Calculated properties

compound  symmetry  case  experiment  theory  remark  result
CdH6Rh  R-3  -  -  DFT (r2SCAN)  -  density of states N(E) averaged over approximately EF ± 0.2 eV 0.117 states/eV per atom
Zr2InN  P63/mmc  +1% uniaxial strain along [0001]  -  DFT (PBEsol)  -  density of states N(E) averaged over approximately EF ± 0.2 eV 0.405 states/eV per atom; E_strain 0.914 meV per atom; uniaxial stress σ (positive in tension) 1.731 GPa
Ag2Cu3Ru  P3m1  (0001) plane strained biaxially by -1.2%  -  r2SCAN-L  -  density of states N(E) averaged over approximately EF ± 0.2 eV 0.543 states/eV per atom; spin polarization around the Fermi energy 5.53 %
Hg2ZnSb2  P3m1  +1% biaxial strain in the (0001) plane, other dimensions held  -  DFT (PBEsol)  -  density of states N(E) averaged over approximately EF ± 0.2 eV 0.401 states/eV per atom; E_strain 1.731 meV per atom; mean in-plane normal stress in the tension-positive convention 1.145 GPa
Ag5Al4  P-1  +1.5% axial strain in the [001] direction  -  AM05  -  density of states N(E) averaged over approximately EF ± 0.2 eV 0.226 states/eV per atom
Ag2AuGaLa4  R-3m  -  -  v2-sregTM  -  density of states N(E) averaged over approximately EF ± 0.2 eV 1.008 states/eV per atom
AlCo2Cu2GaTi2  P-4m2  -  -  DFT-LDA  -  density of states N(E) averaged over approximately EF ± 0.2 eV 0.900 states/eV per atom
CoNi2Zn  P4/mmm  -  -  PBEsol+SOC  -  density of states N(E) averaged over approximately EF ± 0.2 eV 0.892 states/eV per atom; maximum spin magnetic moment on a single atom 1.681 μ_B; max. abs. orbital moment on a single atom 0.081 μ_B
UGe2  Cmmm  -  ordered moment 1.5 μB (orthorhombic, single crystal, for U)  hybrid DFT (HSE06)  -  density of states N(E) averaged over approximately EF ± 0.2 eV 0.449 states/eV per atom; spin polarization around the Fermi energy 3.85 %; maximum spin magnetic moment on a single atom 1.790 μ_B
Ba2BiNi4Sn3  P-4m2  -  -  DFT-LDA  -  density of states N(E) averaged over approximately EF ± 0.2 eV 0.675 states/eV per atom
LaPdPb  P-6m2  -  -  TPSS  doubtful  density of states N(E) averaged over approximately EF ± 0.2 eV 0.477 states/eV per atom; average Fermi velocity 4.575 10⁵ m/s
Mn  P6_3/mmc  -  -  DFT-LDA  -  density of states N(E) averaged over approximately EF ± 0.2 eV 1.360 states/eV per atom
Ag3Ti2  I4/mmm  under 10 GPa  -  DFT (r2SCAN)  -  density of states N(E) averaged over approximately EF ± 0.2 eV 0.586 states/eV per atom; spin polarization around the Fermi energy 0.07 %; maximum spin magnetic moment on a single atom 0.857 μ_B
Ir3La4Si  Pmm2  under 3 GPa  -  DFT (PBEsol)  -  density of states N(E) averaged over approximately EF ± 0.2 eV 0.586 states/eV per atom
Ba2FeRuSe6  Fm-3m  -  -  TASK  -  density of states N(E) averaged over approximately EF ± 0.2 eV 0.508 states/eV per atom; spin polarization around the Fermi energy -44.96 %; maximum spin magnetic moment on a single atom 3.584 μ_B
GeSe  P63/mmc  +1.2% biaxial strain in the (10-10) plane  -  DFT (r2SCAN)  -  density of states N(E) averaged over approximately EF ± 0.2 eV 0.153 states/eV per atom; average Fermi velocity 4.246 10⁵ m/s; E_strain 2.227 meV per atom; mean in-plane normal stress in the tension-positive convention 1.232 GPa
Al2La6NO  Fm-3m  -  -  DFT (PBEsol)  doubtful  density of states N(E) averaged over approximately EF ± 0.2 eV 0.456 states/eV per atom
La4OTl2  I4/mmm  -  -  r2SCAN+D3(BJ)-ATM  -  density of states N(E) averaged over approximately EF ± 0.2 eV 0.577 states/eV per atom
Ga4Nb3Ti  Pmm2  (001) plane strained biaxially by +3%  -  DFT (PBEsol)  -  density of states N(E) averaged over approximately EF ± 0.2 eV 0.467 states/eV per atom; E_strain 26.31 meV per atom; mean in-plane normal stress in the tension-positive convention 8.253 GPa
ordered Sn2.5Si0.5C2  Cm  -  -  OFR2  -  density of states N(E) averaged over approximately EF ± 0.2 eV 0.327 states/eV per atom
Bi2CaHg2Na2  R-3m  -  -  DFT (r2SCAN)  -  density of states N(E) averaged over approximately EF ± 0.2 eV 0.324 states/eV per atom
Al6Cu2IrPt  P3m1  -  -  hybrid DFT (HSE06)  -  density of states N(E) averaged over approximately EF ± 0.2 eV 0.175 states/eV per atom
CaFe2Si2  I4/mmm  -2% axial strain in the [001] direction  -  PBEsol+SOC  -  density of states N(E) averaged over approximately EF ± 0.2 eV 0.902 states/eV per atom; maximum spin magnetic moment on a single atom 0.547 μ_B; max. abs. orbital moment on a single atom 0.015 μ_B
Al3Y2  Cmcm  using the Y2Ga3 cell parameters  -  DFT (r2SCAN)  -  density of states N(E) averaged over approximately EF ± 0.2 eV 0.634 states/eV per atom; G_VRH 47.41 GPa; VRH Young's modulus 120.2 GPa; νH 0.268; longitudinal wave speed cL in a polycrystal 6.202 km/s; isotropic aggregate VS 3.494 km/s